Simulation summary

According to HSE06+D3(BJ), VHf2S2Se4 [P-3m1] (remark: doubtful) has a theoretical bandgap of 0.4 eV.

Experimentally, WP (Pnma) has a band gap of 0 eV (a metal, no gap). At the MS0 level, MnP-type tungsten phosphide [Pnma] shows a theoretical bandgap of 0.0 eV.